We ran r²SCAN on orthorhombic Mn2Fe2HfZrSi4 (No. 21) (+1.8% shear deformation between [010] and [001]) and found that its net magnetic moment is 0.97 μB/atom. When tetragonal FeIr2Rh (No. 119) (pressurized to 6 GPa) is calculated with LDA (VWN), the net magnetic moment is 0.62 μB/atom. We ran r2SCAN+D3(BJ)-ATM on normal spinel copper(II) gallate and found that its net magnetic moment is 0.14 μB/atom. When FeB2 (P6/mmm) (on the lattice of MoB2) is calculated with OFR2, the net magnetic moment is 1.05 μB/atom. When orthorhombic iron palladium (No. 70) is calculated with r²SCAN, the net magnetic moment is 1.76 μB/atom. When Fe0.5Pd0.5 (alloy, Fm-3m) is measured, the saturation moment per atom is 1.586 μB. We ran PBEsol on rhombohedral MgCrBr6 (No. 148) and found that its net magnetic moment is 0.25 μB/atom. We ran LDA on β-iron monoboride (No. 62) and found that its net magnetic moment is 0.56 μB/atom. In experiments on it, the saturation moment per atom is 0.56 μB (FeB type, bulk magnetic measurements). When Ag3Pd5Ni2 (Pm) is calculated with HSE06, the net magnetic moment is 0.29 μB/atom. We ran WC on rhombohedral NiRhF6 (No. 148) and found that its net magnetic moment is 0.34 μB/atom. We ran HSEsol on fct CoPt (remark: doubtful: the cell isn't fully relaxed) and found that its net magnetic moment is 1.37 μB/atom. When it is measured, the net moment is 1.2 μB/atom. When NdHI2 (P63/mmc) is calculated with HSE06+D3(BJ), the net magnetic moment is 0.75 μB/atom. We ran revPBE0 on monoclinic Ni2Ge3O8 (No. 12) and found that its net magnetic moment is 0.31 μB/atom.